DFT results

PBE+U run on Ac2CoMnO6 [C2/m] finished: cell volume per atom = 12.7 A^3/atom
r²SCAN+rVV10 run on Hf5Sn2Te4S8 [C2/m] finished: cell volume per atom = 27.4 A^3/atom
r2SCAN run on HfRu9 [Pmma] finished: cell volume per atom = 14.2 A^3/atom
r²SCAN+U run on Hg2FeWO6 [P-1] finished: cell volume per atom = 16.7 A^3/atom
PBE0 run on NbBe2H9 [P1] finished: cell volume per atom = 8.2 A^3/atom
r²SCAN+U run on Ca2MnSbO6 [P21/m] finished: cell volume per atom = 11.8 A^3/atom
r2SCAN run on Ti6PdCd2 [I4/mmm], no spin finished: cell volume per atom = 17.4 A^3/atom
PBE run on rock-salt InAs finished: cell volume per atom = 23.8 A^3/atom [experimental value: InAs (F-43m): volume 27.79 Å³/atom (diffraction)]
r2SCAN run on MnV4N5 [Cmcm] finished: cell volume per atom = 8.6 A^3/atom
r2SCAN run on Mn3Pt5Zn2 [P4/m] finished: cell volume per atom = 14.5 A^3/atom
r2SCAN run on MgZrF6 [R-3] finished: cell volume per atom = 15.2 A^3/atom
r²SCAN+rVV10 run on NiAs-type CoSe finished: cell volume per atom = 15.4 A^3/atom [experimental value: volume 15.12 Å³/atom (diffraction)]
r2SCAN run on Ti2Ni [Cmmm] finished: cell volume per atom = 14.3 A^3/atom [experimental value: Ti2Ni (Fd-3m): volume 15.11 Å³/atom (diffraction)]
HSEsol run on K2NaAlP2 [Ibam] finished: cell volume per atom = 24.6 A^3/atom
r2SCAN run on Cs2V2HBr5 [Ama2] finished: cell volume per atom = 30.8 A^3/atom
r2SCAN run on Mn2Ni4Zn [P2/m] finished: cell volume per atom = 11.7 A^3/atom
r2SCAN run on HfTi4P5 [R-3m] finished: cell volume per atom = 16.0 A^3/atom
r2SCAN run on Mg3OsH6 [P63/mmc] finished: cell volume per atom = 10.4 A^3/atom
r²SCAN+rVV10 run on CmPS [Pnma] finished: cell volume per atom = 20.4 A^3/atom
r2SCAN run on Tl5OsO6 [C2/m] finished: cell volume per atom = 17.6 A^3/atom
r2SCAN run on LiZrSn [P63/mmc], ISPIN = 1 finished: cell volume per atom = 19.6 A^3/atom
r²SCAN+D4 run on La2GeBr2 [R-3m] finished: cell volume per atom = 34.0 A^3/atom
PBE0 run on LuInF6 [Fm-3m] finished: cell volume per atom = 18.7 A^3/atom
r²SCAN+rVV10 run on BaHfSe3 [Pnma] finished: cell volume per atom = 27.6 A^3/atom
r2SCAN run on Rb2FeVO5 [P21] finished: cell volume per atom = 19.1 A^3/atom
PBE run on CsHSO3 [R3m] finished: cell volume per atom = 19.2 A^3/atom
r2SCAN run on Ir2Zn2In [P-3m1] finished: cell volume per atom = 17.1 A^3/atom
r²SCAN+rVV10 run on LaThTe2Cl3 [Cmcm] finished: cell volume per atom = 27.6 A^3/atom
r²SCAN+rVV10 run on Li2VO3Cl [C2/m] finished: cell volume per atom = 13.6 A^3/atom
HSE06 run on LiHfBiO [P4/nmm] finished: cell volume per atom = 17.3 A^3/atom
r²SCAN+U run on Ge2VO6 [P42/mnm] finished: cell volume per atom = 9.5 A^3/atom
r²SCAN+rVV10 run on As2S [P-1] finished: cell volume per atom = 24.5 A^3/atom